BaCa₃S₄ in Cmmm
functional: BEEF-vdW
directional harmonic mean hole mass ⟨1/mh*⟩⁻¹: 0.611 mₑ

TiPd2O6 in P-31m
functional: r²SCAN
volume: 10.4 Å³/atom

TiRu₇ in Fm3̄m
functional: GGA-PBEsol
calculated Eg: 0.00 eV

Sn2Si2CGe3 in Cmm2, +3% shear strain between [001] and [010]
functional: PET-OMAD-S (machine-learned potential)
strain energy Es: 2.636 meV per atom
shearing stress (τ): 1.404 GPa

C₃H₃BrN₂O₃ in P2₁/m, +1% isotropic strain within the (100) plane
functional: HSEsol
calculated smallest direct gap: 4.297 eV

Pb₅HgS₃Te₃ in P3m1
functional: evGW0@r2SCAN
calculated smallest direct gap: 1.047 eV
median optical transition energy E_med: 2.622 eV

PtPdGe₂ in Pmn2₁, +0.75% isotropic strain within the (001) plane
functional: LAK
mean density of states in a window of roughly ±0.2 eV centred on EF: 0.238 states/eV per atom

HfMnRhCo in F4̄3m
functional: OFR2
calculated Eg: 0.00 eV

Pd₃InSn₂ in P4mm
functional: r2SCAN+rVV10
calculated Eg: 0.00 eV

Sc₄TeS₂ in Cmcm, (010) plane strained biaxially by +1.5%, remaining dimensions unchanged
functional: r²SCAN
average nearest-neighbor distance: 2.592 Å
d_min(Sc–first shell): 2.511 Å
longest Sc–neighbour distance in the first coordination sphere: 2.625 Å

Hf₄TiMo in Amm2
functional: HSE
mean density of states in a window of roughly ±0.2 eV centred on EF: 0.746 states/eV per atom

NiPt in Amm2
functional: GGA-PBEsol
heat of formation: -0.01 eV atom⁻¹
expt.: NiPt (P4/mmm): formation enthalpy -19 kJ/mol (298 K, calorimetry)

Mg₄RhPd₂Ag in R3̄m
functional: r²SCAN
volume: 15.9 Å³/atom

Cs₂KRbSe₆ in Cm, in the Cs₂KRbTe₆ lattice
functional: PBE0
calculated smallest direct gap: 2.605 eV

Sc2CrNi9 in P4/mmm, +1.5% uniaxial strain along [001], other dimensions held
functional: GGA-PBEsol
average nearest-neighbor distance: 2.491 Å
d_min(Ni–first shell): 2.443 Å
longest Ni–neighbour distance in the first coordination sphere: 2.671 Å

Mo₃Co₂Ni in P6̄m2
functional: HSE
remark: doubtful
frequency of the lowest Γ-point optical mode (negative values denote imaginary frequencies): 18.21 cm-1